| Formula | Symmetry | System | Method | Remark | Result | experiment |
|---|---|---|---|---|---|---|
| HfPt₄Sb₄Ti₂ | I4̄2m | (101) surface plane, terminated by half a plane of Sb over Pt, from the bulk band edges | HSE06 hybrid DFT | - | EA 3.5 eV | - |
| Ga₂PdSc | Cmcm | (010) surface plane, terminated by Sc over 2 Ga | r2SCAN meta-GGA | - | outward relaxation of surface Sc atoms relative to the slab center -0.21 angstrom | - |
| Ba2CaOsO6 | Fm-3m | (100) surface, ending in O over 2 Ba | r2SCAN meta-GGA | - | electron work function 3.2 eV | - |
| O₂Te | Fdd2 | Sn(Te), in the growth regime where the defect forms most readily | r2SCAN with HSE06 band edges | further charges may be stable | defect formation energy at mid-gap 2.48 eV | - |
| BaO₃Sn₂ | C2/c | N(O), crystallographic site 4e at (0, 0.63, 0.25), synthesis conditions most favoring the defect | r2SCAN with HSE06 band edges | further charges may be stable | defect formation energy at mid-gap 1.77 eV | - |
| hexagonal perovskite Cl₃NiRb | - | (213̄0) surface plane, terminated by Cl over Cl, Rb and Cl | r2SCAN+U | - | occupied surface-state energy relative to the VBM 0.57 eV; energy separation of unfilled surface states below the conduction-band bottom 0.14 eV; mean of the two principal surface stresses (tension positive) -0.1 N/m | - |
| 27R-CSi | - | Al(C), 3a site at x = 0, y = 0, z = 0.03, growth conditions giving the lowest defect formation energy | r2SCAN with HSE06 band edges | - | ΔEf(q = +3) with the Fermi energy at the VBM 3.98 eV; ΔEf(q = +2) with the Fermi energy at the VBM 4.96 eV; ΔEf(q = +1) with the Fermi energy at the VBM 5.91 eV; ΔEf(q = -1) with the Fermi energy at the VBM 9.63 eV | - |
| SSe₃Si₂ | Cm | F(Se), on the 2a site, fractional coordinates 0.12, 0, 0.35 | r2SCAN+rVV10 with HSE06 band edges | - | (+/0) donor level above the valence band 1.04 eV; (+/0) donor level below the conduction band 1.85 eV; (0/-) acceptor level above the valence band 1.97 eV; (0/-) acceptor level below the conduction band 0.92 eV | - |
| rutile O₂Sn | P4₂/mnm | N(O)–v(O) pair | HSE06 hybrid DFT | N_O–v_O(+6) may not be converged; the host may rearrange around N_O–v_O(+6) | total magnetization for charge state q = +6 1 μ_B | - |
| CdMgO₂ | Cm | Mgᵢ | r2SCAN with HSE06 band edges | further charges may be stable | (2+/+) double donor level above the valence band 2.17 eV; (2+/+) double donor level below the conduction band 0.25 eV; (+/0) donor level above the valence band 2.36 eV; (+/0) donor level below the conduction band 0.06 eV | - |
| S₃Ti | P2₁/m | (001) surface plane, terminated by 2 S over Ti | r2SCAN+rVV10 | - | cleavage energy Ecl 22.6 meV Å⁻²; mean of the two principal surface stresses (tension positive) 0.0 N/m | - |
| MoO₅P | Cc | - | r2SCAN+U | - | average volume per atom 12 Å³ per atom | volume = 12.23 Å³/atom (300 K, diffraction) |
| Cd2GeSiAs4 | I-4 | O on As's site | r2SCAN+rVV10 with HSE06 band edges | - | number of unpaired electrons (q = +1) 0.00; number of unpaired electrons (q = 0) 1; number of unpaired electrons (q = -1) 0.00 | - |
| Mg₂SSe₂Zn | Cmc2₁ | F(S), in the growth regime where the defect forms most readily | r2SCAN with HSE06 band edges | - | defect formation energy at mid-gap 1.09 eV | - |
| Ba₀.₁₀₈Sr₀.₈₉₂O | Fm3̄m | disordered solid solution | r2SCAN meta-GGA | - | average volume per atom 18 Å³ per atom | - |
| MoO₇Sc₃ | C222₁ | (110) surface plane, terminated by O over 2 O and 2 Sc, from the bulk band edges | r2SCAN+U | - | EA 4.6 eV | - |